1. GdPtSn (space group P-62m, #189): PBE volume per atom 22.4 Å3/atom
2. Ti4Be4Al (space group Immm, #71): r2SCAN volume per atom 13.1 Å3/atom
3. Fe3RhB2 (space group Fmm2, #42): r2SCAN volume per atom 9.8 Å3/atom
4. BaCu2Ge2 (space group I4/mmm, #139), without spin polarization: r2SCAN volume per atom 20.1 Å3/atom
5. K4Si5 (space group I4, #79): r2SCAN volume per atom 32.0 Å3/atom
6. Cu2MoTe4 (space group I-42m, #121): r2SCAN+rVV10 volume per atom 27.6 Å3/atom
7. Ac2O2Se (space group P-3m1, #164): PBE volume per atom 23.3 Å3/atom
8. ordered K0.5Na0.5MnO2 (space group P2_1/m, #11): r2SCAN+U+rVV10 volume per atom 12.0 Å3/atom
9. MnFeRuSi (space group F-43m, #216): r2SCAN+rVV10 volume per atom 11.9 Å3/atom
10. Sc5Ga3 (space group I4/mcm, #140): r2SCAN volume per atom 20.8 Å3/atom
11. La2GaI2 (space group P-3m1): vdW-DF-cx volume per atom 35.8 Å3/atom
12. MnTaO3F3 (space group R3): r2SCAN+U volume per atom 12.4 Å3/atom
13. oxygen (space group C2/m, #12): r2SCAN volume per atom 12.2 Å3/atom
14. Cs2NaMnBr6 (space group C2/m, #12): r2SCAN+U volume per atom 34.5 Å3/atom
15. Zr8O (space group P-3m1): r2SCAN volume per atom 21.0 Å3/atom
16. VMo2N2 (space group I4/mmm, #139): PBE volume per atom 10.7 Å3/atom
17. calcium dibromide (space group I4_1/amd, #141): r2SCAN+rVV10 volume per atom 33.9 Å3/atom; vs lab value: CaBr2 (Pnnm): volume 32.74 Å³/atom (diffraction)
18. Ho4OsZn3 (space group P4/mmm, #123): r2SCAN volume per atom 21.3 Å3/atom
19. Co2PtS3 (space group P-4m2): r2SCAN+rVV10 volume per atom 17.8 Å3/atom
20. Mn3Zn3SiAs2 (space group Amm2, #38): r2SCAN volume per atom 16.1 Å3/atom
21. TaZnAl (space group Imma): r2SCAN volume per atom 14.9 Å3/atom
22. PCl9 (space group Imm2, #44): r2SCAN+D4 volume per atom 27.7 Å3/atom
23. Rb2HfO3 (space group Cmc2_1, #36): r2SCAN+rVV10 volume per atom 22.6 Å3/atom
24. La2Ti2O5Te2 (space group I4/mmm, #139): HSE06 volume per atom 19.6 Å3/atom